DFT results

Crystal	Symmetry	System	Functional	Remark	Result	experiment
ordered Ga₀.₅Al₀.₅As₀.₅Sb₀.₅	Pmm2	-3% biaxial (001) strain at constant perpendicular cell length	HSE06@PBE	-	calculated smallest direct gap 0.999 eV	-
Ru11Pt	Pmm2	+1.5% uniaxial strain along [100], other dimensions held	r2SCAN	-	mean distance to the nearest neighbour 2.633 Å; shortest distance from Pt to its first shell of neighbours 2.692 Å; longest distance from Pt to its first shell of neighbours 2.749 Å	-
K2TaNbO6	Fm-3m	at 2.5 GPa	PET-MAD-S 1.6+D3(BJ) (machine-learned potential)	-	volume 12.5 Å³/atom	-
ordered Ba₀.₅Ca₀.₅WO₄	I4̄	external pressure of 15 GPa	PBE	-	mean electron mass 2.27 m_e	-
PbZnGeSe4	I-4	on the lattice of PbZnSiSe4	r2SCAN	-	mean electron mass 0.69 m_e	-
Sc₃TiAl₂O₉	P4/mmm	-	PBE	doubtful: it includes the strain energy of another functional's geometry	energy of formation -2.79 eV/atom	-
ordered WSe₁.₅Te₀.₅	P3m1	under uniaxial strain of -3% in the [112̄0] direction, other dimensions fixed	optB88-vdW	-	hole mass (harmonic mean over directions) 1.090 m_e; energy relative to the unstrained cell 11.56 meV/atom; uniaxial stress, positive in tension -5.645 GPa	-
Cu₃Si₄O₁₂	Im3̄	-	r2SCAN	-	volume 8.4 Å³/atom	-
NbMoN₂	P4/mmm	-	MACE-MPA-0 (machine-learned potential)	-	lowest optical phonon at the zone centre (negative if imaginary) -252.1 cm⁻¹	-
MnP-type FeP	Pnma	-1.5% biaxial strain in the (001) plane	PBE	-	calculated band gap 0.00 eV	-
TaW₃	Ama2	under uniaxial strain of +2.25% in the [001] direction, other dimensions fixed	PBE	-	mean distance to the nearest neighbour 2.649 Å; shortest distance from W to its first shell of neighbours 2.564 Å; longest distance from W to its first shell of neighbours 3.233 Å	-
LaLi₂ScO₄	C2/m	external pressure of 10 GPa	PBEsol	-	density 5.005 g/cm³; mean distance to the nearest neighbour 2.048 Å; mean distance from the Sc site to its 6 nearest neighbours 2.099 Å	-
ordered SnGe₀.₅Si₁.₅N₄	Pm	ε_[001] = -1.2%, uniaxial	SevenNet-0 (machine-learned potential)	-	energy relative to the unstrained cell 0.773 meV/atom; uniaxial stress, positive in tension -1.538 GPa	-
Pb₃ZrNb₂O₉	P4/mmm	+2% biaxial strain parallel to (001)	PET-OMat-S (machine-learned potential)	-	volume 14.6 Å³/atom	-
aluminum nitride	F4̄3m	+0.8% biaxial strain parallel to (001)	r2SCAN	without LO-TO splitting	top optical phonon 659 cm-1	AlN (F-43m): highest zone-centre phonon 646 cm⁻¹ (film, infrared spectroscopic ellipsometry)
Sn₃Ge₃Se₃TeS₂	Amm2	-	PBEsol	-	volume 24.1 Å³/atom	-
InGaAlSb₃	P3m1	-	PBEsol	-	bulk modulus 49 GPa	-
ScGa₂AlO₆	R3	-	HSE06	-	calculated band gap 5.58 eV	-
ordered Zn₀.₅Hg₀.₅Se₀.₅Te₀.₅	R3m	-	PBEsol	-	density 6.920 g/cm³; mean distance to the nearest neighbour 2.593 Å; lattice constant a 4.291 Å; lattice constant c 21.34 Å; mean distance from the Zn site to its 4 nearest neighbours 2.576 Å	-
Pt₄Pd₂GeSi₂	Immm	ε_[010] = +3%, uniaxial	MS2	-	density of states within about 0.2 eV of the Fermi level 0.319 states/eV per atom	-
InTlAlAs₃	Cm	-	PET-OMat-S (machine-learned potential)	-	bulk modulus 50 GPa	-
ferroelectric lithium niobate	-	-	PBEsol	-	energy of formation -2.68 eV/atom	formation enthalpy -1342 kJ/mol (rhombohedral, powder, 298 K, oxide melt solution calorimetry with thermochemical cycle)
C11b niobium disilicide	-	-	PET-MAD-S 1.6 (machine-learned potential)	without LO-TO splitting	top optical phonon 339 cm-1	-
NaYSeTe	R3m	-	WC	doubtful: it includes the strain energy of another functional's geometry	energy of formation -1.51 eV/atom	-
LiMg2Pt	Fm-3m	-	PET-OMAD-S (machine-learned potential)	-	volume 16.1 Å³/atom	-
chromium(III) chloride	-	two-dimensional crystal	HSE06	-	ionization energy 8.23 eV	-
NiCu	Cmmm	-	PBE	-	density 8.891 g/cm³; mean distance to the nearest neighbour 2.461 Å; lattice constant a 2.622 Å; lattice constant b 4.166 Å; lattice constant c 4.181 Å; shortest distance from Ni to another atom 2.461 Å	-
LiCr2InF8	I422	-1.2% biaxial strain in the (001) plane	PBE	-	net moment 0.67 μB/atom	-
ordered Hg₀.₅Zn₀.₅Se	P3m1	-	Stillinger-Weber (force field)	-	volume 25.3 Å³/atom	-
PbTiO3	Amm2	-	PBEsol	doubtful	shortest distance from Pb to another atom 2.456 Å	-
Pd₃Fe	Pm3̄m	at the lattice parameters of Ni₃Fe	PBEsol	-	elastic Debye temperature 557.4 K	-
La₃ReO₈	Cmcm	strained +3.38% in shear between [010] and [100]	PBEsol	-	calculated band gap 1.83 eV	-